Compound	Symmetry	Case	experiment	Theory	Theoretical band gap [eV]
LaCoZn	P-62m	(10-10) slab, thickness t = 6.1 Å	-	DFT (PBEsol)	0.00
CeAl2Ge2	P-3m1	(10-11) surface, 9.7 Å film	-	BEEF-vdW	0.00
PtSn4-type IrSn4	-	-	IrSn4 (I41/acd): band gap 0 eV (a metal, no gap)	DFT (PBEsol)	0.00
Pd2Cu7	P-31m	(10-10) surface, 7.8 Å film	-	hybrid DFT (HSE06)	0.00